* CaMgTi4O10 in Amm2, +1% uniaxial strain along [001]: HSE06 (remark: doubtful) average electron effective mass 1.28 mₑ
* Sc2CI2 in #166, started as R-3m: SevenNet-l3i5+D3(BJ) (machine-learned potential) volume 22.1 Å^3/atom
* BeHg3S2Se2 in #35: B1WC theoretical direct gap Eg,dir 1.122 eV, median energy of optical excitations 4.777 eV
* palladium sulfide (Pd2S3) in #166: optB88-vdW min. optical phonon freq. at Γ (imag. as negative) 80.27 cm^-1
* MoW2S4Te2 in #8, +2% uniaxial strain along [010]: r²SCAN+rVV10 theoretical band gap 0.85 eV
* Pb4HgSSe4 in #87: PET-MAD-S 1.6 (machine-learned potential) ΔHf -0.56 eV/atom
* ordered In0.875Ga0.125P0.25As0.75 in #25: r²SCAN-L (remark: doubtful: it includes the strain energy of another functional's geometry) ΔHf -0.35 eV/atom
* laitakarite (Bi4Se3) in R-3m: GFN1-xTB (tight binding) volume 27.5 Å^3/atom; vs lab value: volume 30.08 Å³/atom (diffraction)
* MnIr2Al3 in P4/mmm, -1.2% biaxial strain in the (110) plane: PBEsol net magnetic moment μ 0.26 Bohr magnetons per atom
* Zr2TiV6Mn3 in Immm, -1% uniaxial strain along [001]: r²SCAN lattice parameter along the a axis 4.301 angstrom, cell parameter along the b axis 8.843 angstrom, c-axis length 8.917 angstrom, density 6.862 g cm⁻³, ⟨dNN⟩ 2.517 angstrom, minimum first-shell distance around V 2.430 angstrom
* 4H-ZnS in #186, -2% uniaxial strain along [1-100]: B3PW91 theoretical direct gap Eg,dir 3.553 eV; vs lab value: unstrained ZnS (4H, P63mc): band gap 3.85 eV
* InNaCs2ClF5 in #107: HSE06 theoretical band gap 5.99 eV